Computed values

| Compound | Space group | Method | Average volume per atom [Å³/atom] | observed |
|---|---|---|---|---|
| MnSnSb₂O₈ | Cmmm | DFT (r2SCAN) | 12 | - |
| Sr6Pt | Pnma | DFT (r2SCAN) | 50 | - |
| Tb₂Pt₆Ga | C2/m | DFT (r2SCAN) | 18 | - |
| Th₅Sn₃ | P6₃/mcm | r2SCAN+rVV10 | 31 | volume = 30.53 Å³/atom (diffraction) |
| GeNb₂O₆ | C2/c | DFT (r2SCAN) | 13 | - |
| YAgSe₂ | P2₁2₁2₁ | r2SCAN+rVV10 | 24 | - |
| LaPt₅Ge₃ | Cmcm | DFT (r2SCAN) | 18 | - |
| Na2ZnPtO4 | P2/m | hybrid DFT (HSE06) | 11 | - |